First-principles data

## cubic CoFe (Pm-3m)
EAM (force field) results
volume: 11.4 Å³/atom
measured: volume = 11.66 Å³/atom (diffraction)

## orthorhombic ordered ZnS<sub>0.5</sub>Se<sub>0.5</sub> (Pmc2<sub>1</sub>)
Stillinger-Weber (force field) results
volume: 21.5 Å³/atom